DFT results

Fe2Co3 (I4/mmm), (105) surface by r2SCAN => surface energy 2.67 J/m2
Ce2ZrN3 (P-3m1, #164) by r2SCAN => bulk modulus 164 GPa
VTe3 (Cmcm, #63) by r²SCAN+rVV10 => density 7.14 g/cm³, energy above competing phases 162 meV/atom, cohesive energy 3.36 eV/atom, states at Fermi level 0.38 per eV per atom
Co2SiP (C2/m) by r2SCAN => adsorption energy of H2O by r2SCAN -0.44 eV, adsorption energy of H2O less that of NH3 by r2SCAN 0.40 eV
Mg2HfTiO6 (R3) by r²SCAN+U => theoretical least direct gap 3.82 eV, theoretical band gap with spin-orbit coupling 3.80 eV
Ga5IrSi3O15 (P-1) by HSE06 with spin-orbit coupling where it matters, at 300 K => density-of-states mass of the electrons in HSE06 0.40 mₑ
Cs8Mo3AsO16 (P-1, #2) by r²SCAN+U => bulk modulus 20 GPa
Ta4C3N (P63/mmc) by r2SCAN => bulk modulus 340 GPa
iridarsenite (IrAs2) (P21/c) by r²SCAN+rVV10 => volume 17.5 Å³/atom [measured: volume 17.34 Å³/atom (diffraction)]
Zn11Ni9Al2O22(OH)2 (C2/m) by HSE06 => formation energy -1.55 eV/atom
YZr3N4 (Pm-3m, #221) by r2SCAN => surface energy of the lowest termination of the easiest face 1.22 J/m², work function of the lowest termination of the easiest face 1.60 eV
Sr2ScGaSiO3(001) (P4/nmm, #129) by r²SCAN+rVV10 => surface energy 1.04 J/m2